Crystal & Space group & Case & Method & Remark & Result & lab value \\
\hline
Mg2 Nb2 O7 & C2/m & - & HSE06 & - & computed lowest direct bandgap 5.136 eV & - \\
Ba1 Ca2 I6 & R$\bar{3}$m & on the lattice of BaPb2I6 & HSE06 & - & computed lowest direct bandgap 4.654 eV & - \\
La1 Li1 S1 Te1 & P3m1 & - & HSE06 & without LO-TO splitting & highest Γ-point phonon frequency 355 cm^-1 & - \\
Ba1 In2 O4 & Fd$\bar{3}$m & at 4.5 GPa & HSE06 & - & computed lowest direct bandgap 3.438 eV & Ba1 In2 O4 (monoclinic, P21/c) at ambient pressure: band gap = 2.8 eV (powder, diffuse reflectance) \\
Cr1 Fe1 Ir2 & I$\bar{4}$m2 & - & PET-OMat-S (machine-learned potential) & - & bulk elastic modulus 243 GPa & - \\
Bi1 La1 Na2 S4 & P2/m & - & r2SCAN & - & smallest first-neighbour distance of lanthanum 2.883 Å; longest La–X distance (X = first-shell neighbor) 2.894 Å & - \\
Fe1 Pt4 & I4/m & - & EAM (force field) & - & V/N 14.1 A^3/atom & - \\
Cu1 Rh1 & Pm$\bar{3}$m & - & rVV10 & without LO-TO splitting & highest Γ-point phonon frequency 224 cm^-1 & - \\
InGa3Sb4 & I-42m & - & PBEsol & - & G$_{VRH}$ 27.47 GPa; E$_{VRH}$ 69.42 GPa; second-order elastic constant C$_{11}$ 74.72 GPa; second-order elastic constant C$_{12}$ 36.05 GPa; second-order elastic constant C$_{13}$ 36.12 GPa; second-order elastic constant C$_{33}$ 74.22 GPa & - \\
ZnS (zinc monosulfide) & P3m1 & +0.8% biaxial strain in the (0001) plane & HISS & - & computed lowest direct bandgap 3.900 eV & unstrained ZnS (sphalerite, F-43m): band gap = 3.6 eV (at Γ) \\
C1 In1 Ti2 & R3m & - & rMS-RPBEl & - & average DOS within approximately ±0.2 eV of the Fermi level 0.309 states/eV per atom; mean Fermi velocity ⟨v$_{F}$⟩ 4.499 10⁵ m/s & - \\
Mo2 S5 Se1 Ti1 & Cm & on the lattice of Hf2TiS5Se & vdW-DF-cx & - & average DOS within approximately ±0.2 eV of the Fermi level 0.459 states/eV per atom & - \\
Al1 Ba1 Pd2 & Pmmn & - & PBEsol & - & resistivity ρ at 300 K 16.0 micro-ohm cm & - \\
Sr4GeTeI2 & P2/m & +3% uniaxial strain along [100], other dimensions held & r2SCAN & - & computed energy band gap 0.44 eV & - \\
Cl6 Cs2 K1 Y1 & Fm$\bar{3}$m & on the lattice of Cs2KScCl6 & r2SCAN & - & lowest optical phonon frequency at Γ (imaginary shown as negative) -46.27 cm^-1; relative permittivity ε$_{r}$ (electronic contribution, averaged over directions) 2.597; orientationally averaged refractive index in the long-wavelength limit 1.611; optical anisotropy Δn (n$_{e}$ − n$_{o}$) 0.000 & - \\
Ba1 Cl6 In2 Pb1 & R3 & - & PBEsol & - & bulk elastic modulus 14 GPa & - \\
Ga4AlAs3N2 & C2 & - & PBEsol & - & V/N 17.1 A^3/atom & - \\
Pt2 Se4 Te2 V1 & C2/m & - & HSE06 & doubtful: it includes the strain energy of another functional's geometry & formation energy per atom -0.55 eV/atom & - \\
As3 Ga2 In4 N3 & Pmm2 & - & r2SCAN & - & lowest optical phonon frequency at Γ (imaginary shown as negative) 44.12 cm^-1 & - \\
ordered Hf$_{0.5}$Ti$_{0.5}$O$_{2}$ & I4$_{1}$md & +1.2% uniaxial strain along [001] & HSE06 & without LO-TO splitting & highest Γ-point phonon frequency 820 cm^-1 & - \\
Mg$_{2}$GeO$_{4}$ (magnesium orthogermanate) & Cmc2$_{1}$ & - & DD-PBE0+SOC & - & computed lowest direct bandgap 6.607 eV & Mg2GeO4 (spinel, Fd-3m): optical gap = 5.1 eV (film, spectroscopic ellipsometry) \\
O6 Ra2 Te1 Zn1 & Fm$\bar{3}$m & - & revTPSS & doubtful: it includes the strain energy of another functional's geometry & formation energy per atom -1.97 eV/atom & - \\
CsCl-type RuSi & Pm-3m & -3.6% uniaxial strain along [111] & r2SCAN & - & V/N 12.3 A^3/atom & - \\
cristobalite-type boron arsenate & I$\bar{4}$ & -1.2% biaxial strain in the (110) plane & evGW0@r2SCAN & - & computed lowest direct bandgap 8.798 eV & - \\
WAl & P-1 & - & HSE06 & doubtful: it includes the strain energy of another functional's geometry & formation energy per atom 0.02 eV/atom & - \\
MgGeP2 & I-42d & -1% biaxial strain in the (100) plane & PBEsol & - & lowest optical phonon frequency at Γ (imaginary shown as negative) 96.49 cm^-1 & - \\
Al1 Cu1 Ni1 Ta1 & F$\bar{4}$3m & - & PBEsol+DMFT & - & maximum long-time d-shell magnetic moment in the paramagnetic phase 0.036 Bohr magnetons; max. instantaneous d moment 1.017 Bohr magnetons; m*/m$_{band}$ 1.092 & - \\
V2Pt3Zn & P4/mmm & -0.75% uniaxial strain along [001] & r2SCAN & without LO-TO splitting & highest Γ-point phonon frequency 307 cm^-1 & - \\
BaIrNiAs2 & I-4m2 & - & r2SCAN+rVV10 & - & V/N 20.5 A^3/atom & - \\
F1 H1 O1 Zn1 & Cm & - & PBEsol & - & V/N 10.0 A^3/atom & F1 H1 O1 Zn1 (Pnma): volume = 9.38 Å³/atom (diffraction) \\
Mo1 S5 Se3 W3 & P3m1 & +0.8% uniaxial strain along [11-20] & GLLB-SC & - & computed energy band gap 0.93 eV & - \\
ordered ZnS$_{0.5}$Se$_{0.5}$ & Cm & - & M06-SX & - & computed energy band gap 2.87 eV & - \\